Simulation summary

## La2GeSiO7 (Cm)
DFT-PBE results
computed bandgap: 4.32 eV

## CSiO4 (Cmmm)
MACE-MPA-0 (machine-learned potential) results
remark: doubtful: it relaxed to a cell whose proportions differ from the given one's by over 8%
lowest ω_opt(Γ) (< 0 if imaginary): -526.2 cm^-1

## MgZn2O3 (magnesium zinc oxide) (Imm2)
DFT (LDA) results
computed bandgap: 1.33 eV
lab value: MgZn2O3 (alloy, P63mc): band gap = 3.99 eV (film, optical transmission)

## IrNiGeSi (Pm)
DFT-r2SCAN results
remark: doubtful: it includes the strain energy of another functional's geometry
E_f: -0.45 eV atom⁻¹